First-principles data

CaHf15Si16 (Cm, No. 8), single calcium impurity atom by DFT-r2SCAN -> dopant solution energy 0.06 eV, E_sol(dopant) at the solubility limit 1.28 eV, ΔV per solute atom 7.9 Å^3, dopant–vacancy binding energy 0.16 eV
SnSb2Te3 (P3m1) by r²SCAN+rVV10 -> bulk elastic modulus 36 GPa
(001) Sc5S7 surface (C2/m, No. 12) by DFT-PBEsol -> γ_surf 0.58 J/m²
MnCu3Si8P12 (P1, No. 1) by HSEsol -> volume per atom 17.9 Å³/atom
Ti4GaN2 (P63/mmc, No. 194) by r²SCAN, harmonic -> r2SCAN wavenumber of the lowest Γ-point optical phonon (negative when imaginary) 15 cm^-1, r2SCAN frequency of the highest-lying Γ phonon before the LO-TO correction 587 cm^-1, lowest r2SCAN phonon frequency at zone-boundary points q = G/2 (negative if imaginary) 9 cm^-1, frequency of the leading phonon instability in r²SCAN (negative, 0 if no mode is unstable) 0 cm^-1, highest frequency in the r²SCAN phonon dispersion 603 cm^-1, ⟨ωph⟩ (r2SCAN) 327 cm^-1
Ce3NpO8 (R-3m, No. 166) by DFT-PBEsol (remark: the magnetic order is undecided) -> magnetic moment per atom 0.25 μ_B/atom
Hf2PSe2 (R-3m, No. 166) by r²SCAN+D4 -> magnetic moment per atom 0.00 μ_B/atom
Rb2S3 (Cmc21, No. 36) by r²SCAN+rVV10 -> volume per atom 29.5 Å³/atom [experiment: volume = 30.28 Å³/atom (diffraction)]
Cu2InBSe4 (I-4, No. 82) by DD-RSH-CAM with spin-orbit coupling -> computed difference between the lowest direct and fundamental band gaps (E_dir − Eg) in DD-RSH-CAM 0.00 eV
PrAg2Al3 (P6/mmm), (20-21) surface by DFT-r2SCAN -> γ_surf 1.18 J/m²
Sr2Sb2O7 weberite by DFT-HSE06 -> computed VBM–CBM gap 3.41 eV [experiment: optical gap = 4.3 eV (from a Tauc plot, at an unstated temperature, by diffuse reflectance, on a powder)]
Rb2ZnAlF7 (Imma, No. 74) by DFT-r2SCAN -> density 4.13 g/cm^3, ΔE vs. competing phases 37 meV/atom, atomisation energy per atom 4.38 eV atom⁻¹
LaRh3Pb2 (P6/mmm, No. 191) by DFT-r2SCAN -> density 11.26 g/cm^3, ΔE vs. competing phases 108 meV/atom, atomisation energy per atom 4.69 eV atom⁻¹, DOS at EF 0.40 per eV per atom
Lu6In5BO18 (Cm, No. 8) by an optimally tuned hybrid with spin-orbit coupling -> computed VBM–CBM gap 3.54 eV
(102) ordered Mg0.5Zn0.5SiAs2 surface (I-4, No. 82) by r²SCAN+rVV10 -> γ_surf 0.89 J/m²
Au7Hg (Fm-3m, No. 225) by DFT-PBEsol -> volume per atom 17.4 Å³/atom